We ran PBEsol on α-Si3N4 (+6.75% shear, axes [0001] and [11-20]) and found that its calculated smallest valence-to-conduction band gap at the same k-point is 4.376 eV. Experimentally, unstrained Si3N4 (P31c) has an optical gap of 5.6 eV (powder, diffuse reflectance edge).
We ran HSE06 on Au2AgTeSe3I [Cm] and found that its calculated smallest valence-to-conduction band gap at the same k-point is 1.490 eV.
When CrVO4-type VInO4 is calculated with TASK, the calculated smallest valence-to-conduction band gap at the same k-point is 4.039 eV.
We ran LDA+U on Al2CuAuO4 [P-6m2] and found that its calculated smallest valence-to-conduction band gap at the same k-point is 1.857 eV.
We ran HSE06 on Si5C3 [I-42m] (+3% strain along [001], no Poisson relaxation) and found that its calculated smallest valence-to-conduction band gap at the same k-point is 1.033 eV.
When Sb2Se2Te [R3m] (+1.2% uniaxial strain along [1-100]) is calculated with rMGGAC, the calculated smallest valence-to-conduction band gap at the same k-point is 0.661 eV.
We ran PBEsol on Al2AuAgSe4 [I-4] (with the lattice vectors of AgAuGa2Se4) and found that its calculated smallest valence-to-conduction band gap at the same k-point is 0.499 eV.
When NbAlBa2O6 [Fm-3m] is calculated with M06-SX, the calculated smallest valence-to-conduction band gap at the same k-point is 5.074 eV.
We ran optB88-vdW on Cd5ZnS4Se2 [Cm] and found that its calculated smallest valence-to-conduction band gap at the same k-point is 0.816 eV.
When Sn2ZnMgAs4 [I-4] (+2% (100) biaxial strain) is calculated with r²SCAN, the calculated smallest valence-to-conduction band gap at the same k-point is 0.424 eV.
When CdGaAsSe [R3m] (on the lattice of CdGaAsS) is calculated with evGW0@r2SCAN, the calculated smallest valence-to-conduction band gap at the same k-point is 1.684 eV.
When HfTi3O8 [Pm] is calculated with HSE06, the calculated smallest valence-to-conduction band gap at the same k-point is 4.845 eV.